Calculated properties

With PBEsol, we obtain for ordered Si0.75Ge0.25 [P-4m2] an incompressibility of 87 GPa.
In experiments on undoped Li3N (P6/mmm), the band gap is 2.2 eV (300 K). Calculations on lithium-site platinum (2-fold site) in alpha-lithium nitride (+1% biaxial strain in the (0001) plane, 1/24 doping) with HSE06 (remark: doubtful) yield a calculated largest E_g near the Fermi energy of 0.681 eV.
Calculations on a (001)-oriented film of Hg2Mg (roughly 14 angstroms thick, using the ordered phase's crystallographic axes, outermost mercury atoms replaced by cadmium) with PBEsol yield an average nearest-neighbor distance of 2.955 angstrom, a z_max − z_min of the atomic positions of 11.74 angstrom and a nearest-neighbour separation between a substitutional atom and the host film of 2.995 angstrom.
With PBE, we obtain for CuAgBaO2 [C2/c] a direction-averaged hole mass m_h (harmonic mean) of 0.906 m_0, an isotropic shear modulus μ (Hill approximation) of 18.74 GPa, a VRH Young's modulus of 50.88 GPa, a polycrystalline Poisson's ratio ν (Hill average) of 0.357, a longitudinal sound speed in the polycrystalline material of 3.676 km s⁻¹ and a polycrystalline transverse sound velocity of 1.731 km s⁻¹.
Calculations on TiHfPbMgO6 [R3m] with PBEsol (remark: doubtful: it includes the strain energy of another functional's geometry) yield a ΔH_f of -2.59 eV atom⁻¹.
Calculations on Ba2SrCa15 [C2/m] with PBE yield a ΔH_f of 0.02 eV atom⁻¹.
With PBE, we obtain for a neutral vacant vanadium site in VScSi2S2 [P4mm] (24-atom supercell) an average outward displacement of the defect's nearest neighbors of 0.025 angstrom and a maximum host-atom displacement Δr_max of 0.120 angstrom.
When bulk SnO2 (rutile, P42/mnm) is measured, the band gap is 3.8 eV (powder, UV-vis-NIR diffuse reflectance). With HSE06, we obtain for a (0001) slab of SnO2 (stannic oxide) [P3221] (10.4 Å thin film) a calculated band-gap energy of 3.39 eV.
Calculations on a nanosheet of Pt2TiZrSe4Te4 with r²SCAN yield a calculated band-gap energy of 0.40 eV.
With PBEsol, we obtain for a lanthanum substitutional in Pa (protactinium) [Fm-3m] (substitution level 1/27) (remark: doubtful) an energy of substitution of 0.67 eV.
With PET-OMat-S (machine-learned potential), we obtain for a (110) slab of AlCuNi [F-43m] (9.9 Å thin film) a γ_surf of 1.26 J m-2.
Calculations on Ag5Ba [P6/mmm] with PBEsol (remark: doubtful) yield a DOS near E_F (about ±0.4 eV) of 0.427 states/eV per atom.
Calculations on a neutral zirconium-on-phosphorus antisite (6-fold site) in ZrP2 (zirconium diphosphide) [Pnma] (P-rich environment, 24 atoms per supercell) with PBEsol yield an E_form of 5.60 eV.
With PBE, we obtain for a neutral vacant arsenic site (site 3 of 4) in AuPt3Sr4As4 [Pmm2] (24-atom supercell) an average outward displacement of the defect's nearest neighbors of 0.060 angstrom and a maximum host-atom displacement Δr_max of 0.179 angstrom.
With PBE, we obtain for the (010) surface of WPdSi [Pnma] (3.6 Å film) a work function φ of 4.63 eV.
With r²SCAN, we obtain for Sn3SrBa2O9 [P-3m1] a mixing energy relative to BaSnO3 and SrSnO3 in the Pm-3m structure of 1.665 meV per atom.
With MACE-MPA-0+D3(BJ) (machine-learned potential), we obtain for a (110) slab of SrLi4N2 [I41/amd] (4.0 Å thin film) a γ_surf of 1.65 J m-2.
With PBE, we obtain for ordered Na0.5Li0.5Cl [P4/mmm] (remark: doubtful: the cell and its end members may not have kept one structure) a mixing energy relative to NaCl and LiCl in the Fm-3m structure of 38.74 meV per atom.
With HSE06, we obtain for a neutral sulfur-on-selenium antisite in a sheet of ordered GeS0.5Se0.5 (36-atom supercell) a calculated largest E_g near the Fermi energy of 1.629 eV and a calculated electronic gap between occupied and empty levels of 1.629 eV.
Calculations on a (101) slab of SrFe2As2 (Sr-122) [I4/mmm] (7.4 Å thin film) with PET-OMat-S (machine-learned potential) yield a γ_surf of 0.88 J m-2.
With PBE, we obtain for rhombohedral KNbO3 [R3m] a calculated largest E_g near the Fermi energy of 2.468 eV and a calculated electronic gap between occupied and empty levels of 2.468 eV.
With LDA, we obtain for a (11-20) slab of rhombohedral bismuth (6.9 Å thin film) an E_vac − E_VBM of 4.57 eV.
With rigid-ion Morse (force field), we obtain for TiGe2SiO8 [Pmmn] a Debye temperature from elastic wave velocities of 843.9 K.
With r²SCAN, we obtain for a (111) slab of cubic diamond (carbon) (H-capped slab of thickness 10.3 Å) an EA of 0.40 eV.
With AM05, we obtain for Mn substituting for Ti (next to 3 S and 3 Se) in Ti3SeS2 [P-6m2] (1 in 12) (remark: doubtful: it includes the strain energy of another functional's geometry) an energy of substitution of 2.51 eV.
With WC, we obtain for a (001) slab of W2Ta [Fmmm] (6.8 Å thin film) (remark: doubtful: it includes the strain energy of another functional's geometry) a γ_surf of 3.74 J m-2.
Calculations on a (100) slab of InGa2PAs2 [I-4m2] (4.0 Å thin film) with PET-OMAD-S (machine-learned potential) yield a γ_surf of 0.55 J m-2.
Calculations on Ga4In2PSb3As2 [Pm] with PBE yield a calculated band-gap energy of 0.00 eV.
Calculations on a neutral B-on-Ni antisite in FeNiB [Ima2] (24-atom cell) with PBEsol yield a DOS near E_F (about ±0.4 eV) of 0.745 states/eV per atom, a near-E_F spin polarization of -31.95 %, a net spin magnetization integrated over the cell of 14.47 μ_B and a max. atomic spin moment m_s of 1.919 μ_B.
Experimentally, AlN (wurtzite, P63mc) has a bulk modulus of 210 GPa (300 K, adiabatic, derived from single-crystal stiffnesses). Calculations on AlN (aluminum nitride) [F-43m] with PBEsol+D3 yield an incompressibility of 202 GPa.
Calculations on the (11-20) surface of In2NSb [R3m] (3.9 Å film) with PBEsol yield a calculated smallest direct gap of 1.081 eV.
Measurements on TiO2 (rutile, P42/mnm) find a mean surface energy of 2.2 J/m² (calorimetry). Calculations on the (010) surface of TiO2 [Pnma] (5.6 Å film) with PBEsol yield a γ_surf of 0.30 J m-2.